Simulation summary

r2SCAN run on YAgAl2 (R-3m, #166) finished: formation energy = -0.46 eV per atom
r2SCAN run on YCu2 (I4/mmm, #139) finished: magnetic moment = 0.00 μB per atom
r2SCAN run on Ca4Nb2O9 (P-3c1, #165) finished: density = 4.04 g/cm³, energy above competing phases = 11 meV/atom, cohesive energy = 6.35 eV/atom
r2SCAN+U run on Fe2GeO5 (Pnnm, #58) finished: volume = 12.8 Å³ per atom
HSE06 run on MgGa2S4 (P-3m1, #164) finished: theoretical least direct gap = 2.30 eV
isotropic Eliashberg theory in r2SCAN run on Ta6Mo5Pt (Immm, #71) finished: superconducting temperature by isotropic Eliashberg theory in r2SCAN = 0.0 K
HSE06 run on AgZn2InS4 (I-42m, #121) finished: theoretical least direct gap = 2.18 eV, theoretical band gap with spin-orbit coupling = 2.17 eV, density = 4.50 g/cm³, energy above competing phases = 17 meV/atom; vs expt.: Ag0.5In0.5ZnS2 (alloy): optical gap = 1.95 eV (solid solution of ZnS and AgInS2)
r2SCAN+U run on Sm2NiPtO6 (P2_1/c, #14) (remark: 4f moments left out; the magnetic order is undecided) finished: magnetic moment = 0.00 μB per atom
HSE06 run on MgCd2Te3 (Cc, #9) finished: theoretical band gap = 2.07 eV
r2SCAN run on Mg3HfPt4 (Pmma, #51) finished: volume = 16.2 Å³ per atom
r2SCAN0 run on Ba2InTaO6 (Fm-3m, #225) finished: static dielectric constant = 23.8; vs expt.: static permittivity = 37.2 (ceramic, microwave frequency)
HSE06 run on Mg2Ga2Te2S3 (P-3m1, #164) finished: volume = 25.2 Å³ per atom
r2SCAN+rVV10 run on CsTl4Sb2 (R-3m, #166) finished: shear modulus = 4 GPa, Young's modulus = 11 GPa
HSE06 run on Y4NiMn3O12 (P-1), temperature: 300 finished: share of the heat-carrying phonons' scattering that is by four-phonon collisions at 300 K by the Boltzmann equation in HSE06 = 5.4 %, free path beyond which half of the heat is carried at 300 K by the Boltzmann equation in HSE06 = 35.8 nm
r2SCAN's bands fitted to HSE06's (with spin-orbit coupling) run on CsCd4P3 (P4/mmm, #123) finished: band gap of the bands used, in HSE06 with spin-orbit coupling = 1.20 eV
PBEsol run on Li3Cd (I4/mmm, #139) finished: phonon-limited resistivity at 300 K = 11.4 μΩ cm
r2SCAN run on Sr2Rh7P6 (P-42_1m, #113) finished: formation energy = -1.00 eV per atom
r2SCAN run on GaAl2N3 (Cmc2_1, #36) finished: electronic permittivity by r2SCAN = 4.57
r2SCAN run on Rb4CdBr6 (R-3c) finished: volume = 36.9 Å³ per atom; vs expt.: volume = 36.26 Å³/atom (diffraction)
r2SCAN, with independent particles run on La2CuBi4 (P-4m2) finished: film's extinction coefficient k at 193 nm = 1.77, film's refractive index n at 193 nm = 1.31, thickness for an optical density of 3 at 193 nm = 62 nm
HSE06, on the structure from HSEsol, of the electrons alone, at long wavelengths run on Ag2S3 (Fdd2) finished: refractive index in HSE06 = 2.355, birefringence in HSE06 = 0.438
r2SCAN+rVV10 run on HfNiBi (F-43m, #216) finished: magnetic moment = 0.00 μB per atom
r2SCAN run on Al(IO3)3 (P6_3, #173) finished: shear modulus = 24 GPa, Young's modulus = 61 GPa
r2SCAN run on wurtz-stannite Ag2CdSiS4, (010) slab finished: surface energy = 0.22 J/m²